[r2SCAN meta-GGA] Cu3AsCl3 (space group No. 6): B0 = 33 GPa
[HSE12] BaSrTi2O6 (space group No. 25): calculated lowest direct band-gap energy E_dir = 4.356 eV; vs measured: BaSrTi2O6 (alloy, Pm-3m): smallest direct gap 3.96 eV (film, optical transmittance)
[DFT-LDA] HSbS2 (space group No. 12) (remark: doubtful): hole eff. mass (directional harmonic avg.) = 0.522 m0
[GFN1-xTB (tight binding)] ordered Ge1.5Si1.5C2 (space group No. 160), at 1 gigapascals (remark: doubtful: it relaxed to a cell whose proportions differ from the given one's by over 8%): density of states N(E) averaged over approximately EF ± 0.2 eV = 0.300 states/eV per atom
[optB88-vdW] FeTeSe (space group No. 10): calculated band gap = 0.00 eV
[MACE-MPA-0 (machine-learned potential)] Hf4CN (space group No. 119): B0 = 170 GPa
[r2SCAN meta-GGA] HgIn4As4Se (space group R3m), +2.25% shear strain between [0001] and [1-100]: average nearest-neighbor distance = 2.622 angstrom, shortest bond length from As to its first coordination sphere = 2.572 angstrom, longest As–neighbour distance in the first coordination sphere = 2.657 angstrom
[DFT (PBEsol)] Ni2PdIn2 (space group No. 156), using the Ni2CuIn2 cell parameters: calculated band gap = 0.00 eV